With HISS, we obtain for GaAl4N5 [I-4] a volume of 10.4 Å³ per atom.
Calculations on triclinic In4GaAlP2As4 [P1, no. 1] with DFT-r2SCAN yield a volume of 25.5 Å³ per atom.
Calculations on hexagonal Sr2CoAuP2 [P-6m2, no. 187] with DFT-PBEsol yield a volume of 21.0 Å³ per atom.
With rVV10, we obtain for monoclinic Hf2SnS4TeSe [Cm, no. 8] a volume of 26.0 Å³ per atom.
Calculations on 4H-tin disulfide [P63mc, no. 186] with rev-vdW-DF2 yield a volume of 23.2 Å³ per atom.
With BEEF-vdW, we obtain for orthorhombic AgAl3 [Cmcm, no. 63] a volume of 17.0 Å³ per atom.
With PET-MAD-S 1.6 (machine-learned potential), we obtain for cubic Sc2PtPd [Fm-3m, no. 225] a volume of 17.7 Å³ per atom.
With HISS+SOC, we obtain for trigonal KCdSbCl6 [P312, no. 149] ((0001) biaxial strain, ε = -3%) a volume of 30.9 Å³ per atom.
With DFT-r2SCAN, we obtain for trigonal CsLiZnO2 [P3m1, no. 156] a volume of 14.8 Å³ per atom.
With optB88-vdW, we obtain for rhombohedral HfSHBr [R3m, no. 160] a volume of 17.8 Å³ per atom.
With DFT-r2SCAN, we obtain for monoclinic Cd4Se3O [Cm, no. 8] a volume of 25.1 Å³ per atom.
Calculations on Ga2B2AsPSb2 [C2] with DFT (LDA) yield a volume of 19.0 Å³ per atom.
Calculations on N3SO2F [Cc] (at 0.5 GPa) with rVV10 yield a volume of 13.5 Å³ per atom.
Calculations on MgHfZrAg [P4mm] with r2SCAN+SOC yield a volume of 21.0 Å³ per atom.
In experiments on SrPd5 (P6/mmm), the volume is 18.66 Å³/atom (diffraction). With DFT (LDA), we obtain for hexagonal SrPd5 [P6/mmm, no. 191] a volume of 17.6 Å³ per atom.
Calculations on trigonal Pt7Ni2 [P-31m, no. 162] ((11-20) biaxial strain, ε = +0.8%) with SevenNet-0 (machine-learned potential) yield a volume of 14.9 Å³ per atom.
Calculations on triclinic Ag4Sn2SeS3Te2 [P1, no. 1] with r2SCANh yield a volume of 27.8 Å³ per atom.
With DFT-PBEsol, we obtain for Y3Ni2O6 [I4/mmm] a volume of 11.6 Å³ per atom.
Calculations on tetragonal FeNi2HgN [P4/mmm, no. 123] with DFT-PBEsol yield a volume of 11.2 Å³ per atom.
With r2SCAN+rVV10, we obtain for NbPtGe [P63mc] a volume of 16.3 Å³ per atom.
With DFT-PBEsol, we obtain for trigonal YScInN3 [P3m1, no. 156] a volume of 12.6 Å³ per atom.
Calculations on orthorhombic calcium hafnate [Cmcm, no. 63] with DFT-r2SCAN yield a volume of 12.4 Å³ per atom.
Experimentally, Ti3Ga (P63/mmc) has a volume of 16.54 Å³/atom (diffraction). Calculations on D019 Ti3Ga [P63/mmc] with DFT-HSE06 yield a volume of 16.1 Å³ per atom.
Calculations on monoclinic BaSr3Ge2Se8 [Pm, no. 6] with DFT-PBEsol yield a volume of 28.2 Å³ per atom.